Within PBE+D3(BJ), NbS$_{3}$TeW (space group No. 156) is found to have a V/N of 19.2 Å^3/atom. Within DFT (PBE), monoclinic HfO2 (space group P21/c) (at 3 GPa) is found to have a V/N of 11.6 Å^3/atom. In the lab, HfO2 (P21/c) at ambient pressure shows a volume of 11.53 Å³/atom (diffraction). Within DFT (PBE), calcite-type nickel carbonate is found to have a V/N of 9.2 Å^3/atom. As measured, it has a volume of 9.05 Å³/atom (diffraction). Co$_{2}$Si$_{2}$TiV (space group No. 26) (-1.2% [001] uniaxial strain) was studied in PET-OMat-S (machine-learned potential), where its V/N equals 12.5 Å^3/atom. hexagonal-diamond germanium was studied in Tersoff (force field), where its V/N equals 22.6 Å^3/atom. When Ge (Fd-3m) is measured, the volume is 22.63 Å³/atom (diffraction). Within DFT (PBEsol), Al$_{2}$O$_{7}$Zr$_{2}$ (space group No. 12) (at p = 4 GPa) is found to have a V/N of 11.8 Å^3/atom. Within DFT (PBEsol), RuNiGe4 (space group R-3m) (-1% biaxial strain in the (10-10) plane) is found to have a V/N of 15.8 Å^3/atom. Sr4Bi3 (space group I-43d) was studied in DFT-LDA, where its V/N equals 34.7 Å^3/atom. Experiment gives it a volume of 36.81 Å³/atom (diffraction). NaCl-type indium arsenide (-0.8% [110] uniaxial strain) was studied in GFN1-xTB (tight binding), where its V/N equals 19.5 Å^3/atom. In the lab, unstrained InAs (F-43m) shows a volume of 27.79 Å³/atom (diffraction). Li2AgH3 (space group C2/m) was studied in DFT (PBE), where its V/N equals 9.1 Å^3/atom. Within DFT (PBE), C$_{2}$In$_{2}$Ti$_{3}$Zr$_{3}$ (space group No. 115) (biaxially strained by +2.25% in the (001) plane) is found to have a V/N of 17.8 Å^3/atom. Within DFT-LDA, AlNaSi (space group No. 129) (biaxially strained by +1.5% in the (001) plane) is found to have a V/N of 20.2 Å^3/atom. Measurements on unstrained AlNaSi (P4/nmm) find a volume of 21.03 Å³/atom (diffraction). Within PET-OMat-S (machine-learned potential), Cd$_{4}$S$_{2}$SeTe (space group No. 160) (biaxially strained by +1% in the (0001) plane) is found to have a V/N of 29.8 Å^3/atom. Within PET-OMAD-S (machine-learned potential), AlAs$_{2}$B$_{3}$N$_{2}$ (space group No. 156) is found to have a V/N of 11.1 Å^3/atom. Within AM05, vanadium dioxide (space group No. 225) is found to have a V/N of 8.6 Å^3/atom. Experimentally, VO2 (P21/c) has a volume of 9.84 Å³/atom (diffraction). AuCa$_{2}$N (space group No. 225) (at p = 2.5 GPa) was studied in DFT (PBEsol), where its V/N equals 17.9 Å^3/atom. In the lab, AuCa2N (Cmcm) at ambient pressure shows a volume of 19.89 Å³/atom (diffraction).